Computed values

[SevenNet-0 (machine-learned potential)] ScHf2Nb [Pmm2], -3% biaxial strain in the (001) plane, other dimensions held (remark: doubtful: it relaxed to a cell whose proportions differ from the given one's by over 8%): energy relative to the unstrained cell = 24.90 meV/atom, mean in-plane stress, positive in tension = -6.535 GPa
[PBEsol] rhombohedral FeCo [R3̄m, #166]: volume = 11 Å³/atom [experiment: FeCo (Pm-3m): volume 11.66 Å³/atom (diffraction)]
[LDA] CeMg2Si2-type BaPd₂As₂: density of states within about 0.2 eV of the Fermi level = 0.483 states/eV per atom
[LDA] WAg [Pmma]: volume = 16 Å³/atom
[PET-OMat-S (machine-learned potential)] orthorhombic NiCu [Cmmm, #65], under 3 GPa pressure: volume = 11 Å³/atom
[PET-OMat-S (machine-learned potential)] orthorhombic TaVMo₂P₄ [Pmm2, #25]: volume = 15 Å³/atom
[PBE+D3(BJ)] trigonal ordered GaSe₀.₇₅S₀.₂₅ [P3m1, #156], (0001) biaxial strain, ε = +2%: volume = 24 Å³/atom
[PBE] cubic Tl₃SbI₆ [Fm3̄m, #225], under 6 GPa pressure: volume = 39 Å³/atom
[GFN1-xTB (tight binding)] tetragonal ordered InP₀.₅As₀.₅ [P4̄m2, #115], strained +6.75% in shear between [001] and [100]: energy relative to the unstrained cell = 9.309 meV/atom, shear stress = 1.661 GPa
[PBEsol] Cu2ZnSnS4 [I-4]: formation energy = -0.5 eV/atom [experiment: formation enthalpy -468 kJ/mol (at 298 K, by reaction calorimetry from simple sulphides)]
[PBEsol] TiMoGeSi3 [C2], -1.5% biaxial strain in the (001) plane: density of states within about 0.2 eV of the Fermi level = 0.408 states/eV per atom, energy relative to the unstrained cell = 6.714 meV/atom, mean in-plane stress, positive in tension = -5.179 GPa
[PBE] cubic perovskite BaNbO₃ [Pm3̄m, #221], -0.75% uniaxial strain parallel to [110]: density of states within about 0.2 eV of the Fermi level = 0.256 states/eV per atom, energy relative to the unstrained cell = 0.542 meV/atom, uniaxial stress, positive in tension = -1.635 GPa
[SevenNet-0 (machine-learned potential)] tetragonal Mo₂Al₂Cu [I4mm, #107] (remark: doubtful: it relaxed to a cell whose proportions differ from the given one's by over 8%): formation energy = -0.2 eV/atom
[r2SCAN] CdSnMgO3 [Pmm2]: electron effective mass = 0.40 m_e
[LDA] monoclinic Se₃Cl₂ [P2₁/c, #14], +2.4% uniaxial strain parallel to [100]: volume = 24 Å³/atom
[r2SCAN] WSiAs [P4/nmm]: density of states within about 0.2 eV of the Fermi level = 0.483 states/eV per atom
[PBE] Fe2ZnHgSb4 [P-3m1]: magnetic moment = 0.3 μB/atom
[PET-MAD-S 1.6+D3(BJ) (machine-learned potential)] trigonal ordered GaTe₀.₂₅Se₀.₂₅S₀.₅ [P3m1, #156]: formation energy = -0.7 eV/atom
[PBEsol] orthorhombic In₂AlP₂As [Imm2, #44], -1% uniaxial strain parallel to [010]: hole mass (harmonic mean over directions) = 0.176 m_e, energy relative to the unstrained cell = 0.736 meV/atom, uniaxial stress, positive in tension = -0.952 GPa
[PBEsol] LiScS2 [P3m1], on the lattice of LiGaS2: mean distance to the nearest neighbour = 2.304 Å
[MACE-MPA-0 (machine-learned potential)] orthorhombic TiSnS₄ [Imma, #74] (remark: without LO-TO splitting): highest zone-center phonon = 322 cm-1
[EAM (force field)] cubic CuAl₃ [Pm3̄m, #221]: shear modulus (Hill average) = 75.33 GPa, Young's modulus (Hill average) = 198.9 GPa, energy relative to the C2/m structure = -26.85 meV/atom, Poisson's ratio (Hill average) = 0.320, longitudinal speed of sound in a polycrystal = 8.071 km/s, transverse speed of sound in a polycrystal = 4.150 km/s
[PET-OMAD-S (machine-learned potential)] cubic indium(III) nitride, under 4.5 GPa pressure: volume = 15 Å³/atom [experiment: InN (P63mc) at ambient pressure: volume 15.39 Å³/atom (diffraction)]
[MEAM (force field)] L12 MnNi₃: lowest optical phonon at the zone centre (negative if imaginary) = 212.7 cm⁻¹